Calculated properties

Formula, Symmetry, Case, Method, Remark, Result, expt.
Ni4SeTe3, P-3m1, P-3m1 order with 50% unlike pairs, MACE-MPA-0 (machine-learned potential), -, heat of formation -0.21 eV atom⁻¹, -
AlIn3P4, Amm2, "ε_[010] = -2%, uniaxial", HSE06@PBE, -, theoretical VBM–CBM gap 1.66 eV, "AlIn3P4 (alloy, P63mc): band gap 2.05 eV (nanostructure, 300 K, cathodoluminescence)"
anatase TiO2, I4_1/amd, under biaxial strain of +2% in the (001) plane, r2SCAN+D3(BJ), -, theoretical VBM–CBM gap 2.34 eV, "unstrained TiO2 (anatase, I41/amd): band gap 3.2 eV"
ZrHf3O8, P-4m2, under biaxial strain of +1.5% in the (100) plane, GGA-PBEsol, -, average electron effective mass 0.99 m0, -
TiHfO4, P-4m2, -, revPBE, -, theoretical E_g (direct) 2.438 eV, -
Bi4PO4Cl, C2/m, -, MACE-MPA-0 (machine-learned potential), -, volume per atom 20.2 Å3/atom, -
Ge2Bi2Te5, Cm, "-2.4% biaxial strain in the (001) plane, other dimensions held", HSE06@PBE, "doubtful: the k-points may have missed a band edge, or a crossing of bands", theoretical E_g (direct) 0.469 eV, -
WMo3, P2/m, -, EAM (force field), -, volume per atom 15.8 Å3/atom, -
Cs3As5O9, P31m, -, GGA-PBE, -, directional harmonic mean hole mass ⟨1/m_h*⟩⁻¹ 1.978 m0, -
Al4Se3S, P3m1, -, PET-OMAD-S+D3(BJ) (machine-learned potential), -, heat of formation -0.66 eV atom⁻¹, -
AlIn3Y2N6, Cm, -, r2SCAN meta-GGA, -, average of the 6 shortest interatomic distances from the In site 2.374 Å, -
SnInAu, Amm2, "ε_[001] = +2%, uniaxial", r2SCAN meta-GGA, -, theoretical VBM–CBM gap 0.00 eV, -
FePd2Co, P2/m, -, GGA-PBEsol, -, density ρ 10.47 g cm⁻³; mean nearest-neighbor separation 2.622 Å; unit-cell edge length a 4.512 Å; cell length b 2.674 Å; unit-cell edge length c 4.566 Å; conventional-cell β 109.3 degrees, -
Ta2O5, Cmmm, sheared by +3% between the [010] and [100] axes, DFT-LDA, doubtful, average electron effective mass 0.43 m0, -
Hf2GeO6, Immm, -, GGA-PBEsol, -, softest optical mode frequency at q = 0 (negative if unstable) -290.4 cm-1, -
MnB2, P6/mmm, under biaxial strain of +1.5% in the (0001) plane, AM05, -, DOS near E_F (about ±0.4 eV) 0.277 states/eV per atom; highest spin moment of any atom 2.155 μB; E_strained − E_unstrained 6.265 meV atom⁻¹; avg. in-plane stress (+ = tension) 9.265 GPa, "unstrained MnB2 (P6/mmm): ordered moment 2.6 μB (for Mn, by neutron diffraction)"